Simulation summary

Sc2GaAlN4 (P4/mmm)
functional: PET-OMat-S+D3(BJ) (machine-learned potential)
elastic constant C44: 157.7 GPa
Poisson's ratio (Hill average): 0.203
longitudinal speed of sound in a polycrystal: 9.203 km/s
transverse speed of sound in a polycrystal: 5.618 km/s
elastic Debye temperature: 850.4 K

Ru$_2$Rh (No. 63), -2.4% uniaxial deformation along [100]
functional: r2SCAN
volume: 13.4 Å³/atom

CsGeI2Br (Pmmm)
functional: PBE
computed band gap: 1.62 eV

Li$_2$SnF$_6$ (No. 162), -0.5% uniaxial deformation along [11$\bar{2}$0]
functional: PW91
energy relative to the unstrained cell: 0.060 meV/atom
uniaxial stress, positive in tension: -0.330 GPa

Co$_2$NiPtCu$_4$ (No. 99)
functional: revTPSS
magnetic moment: 0.50 μB/atom

wurtzite AlN (P63mc), +3.6% biaxial strain in the (0001) plane, other dimensions held
functional: PBEsol
remark: without LO-TO splitting
highest zone-center phonon: 669 cm-1
experimental value: AlN (F-43m): highest zone-centre phonon 646 cm⁻¹ (film, infrared spectroscopic ellipsometry)

Cu$_2$OSe (No. 115)
functional: PBE
density of states within about 0.2 eV of the Fermi level: 0.442 states/eV per atom
mean Fermi velocity: 4.627 10⁵ m/s

Ti$_3$Hf$_2$CrN$_6$ (No. 174)
functional: PBEsol
formation energy: -1.39 eV/atom

CoPdSi$_2$ (No. 99)
functional: PET-OMat-S (machine-learned potential)
formation energy: -0.43 eV/atom

HfZrTi2O8 (Pmm2), +1.5% shear strain between [001] and [010]
functional: PBEsol
mean distance to the nearest neighbour: 1.978 Å
shortest distance from Zr to its first shell of neighbours: 2.020 Å
longest distance from Zr to its first shell of neighbours: 2.179 Å

KMn$_8$O$_{13}$ (No. 148)
functional: r2SCAN
computed gap between filled and empty bands at the mesh's k-points, which can be wider than the band gap (0 if under 0.1 eV): 0.00 eV

Pb$_2$Sn$_2$S$_2$TeSe (No. 25), under biaxial strain of +3% in the (001) plane
functional: PBE
volume: 31.1 Å³/atom

Ni8CN (Fm-3m)
functional: LDA
magnetic moment: 0.22 μB/atom

ScAlN$_2$ (No. 166), R$\bar{3}$m-ordered, unlike-pair fraction 38%
functional: r2SCAN
formation energy: -1.76 eV/atom

CoPt3Ge2Si2 (Pm)
functional: PW91
remark: doubtful: it includes the strain energy of another functional's geometry
formation energy: -0.50 eV/atom

half-Heusler ScNiSb
functional: rev-vdW-DF2
Poisson's ratio (Hill average): 0.240
longitudinal speed of sound in a polycrystal: 5.459 km/s
transverse speed of sound in a polycrystal: 3.194 km/s
elastic Debye temperature: 397.0 K

ZrVMo$_2$Si$_4$ (No. 25)
functional: optB88-vdW
volume: 15.7 Å³/atom

BiInO$_3$ (No. 155), shear strain of +0.75% between the [1$\bar{1}$00] and [11$\bar{2}$0] directions
functional: LDA
computed smallest direct gap: 1.661 eV

CdZnSe2 (P-4m2)
functional: PBE
density: 5.235 g/cm³
mean distance to the nearest neighbour: 2.548 Å
lattice constant a: 4.204 Å
lattice constant c: 6.027 Å
mean distance from the Se site to its 4 nearest neighbours: 2.589 Å

In$_3$GaSe$_4$ (No. 97), pressurized to 0.5 GPa
functional: PBE
remark: doubtful: the gap is so narrow that the bands may be crossed or inverted
computed smallest direct gap: 0.060 eV

TaSiCSn (Pmm2), -1% uniaxial strain along [001]
functional: PBEsol
density of states within about 0.2 eV of the Fermi level: 0.643 states/eV per atom

Hf$_3$Zr$_3$Ti$_2$O$_{16}$ (No. 5)
functional: PBE0
computed band gap: 5.79 eV

Pt$_6$ZnSi (No. 123)
functional: WC
density of states within about 0.2 eV of the Fermi level: 0.642 states/eV per atom

Ga$_3$PAs$_2$ (No. 156), in the Al$_3$PAs$_2$ lattice
functional: r2SCAN
electron effective mass: 0.07 m_e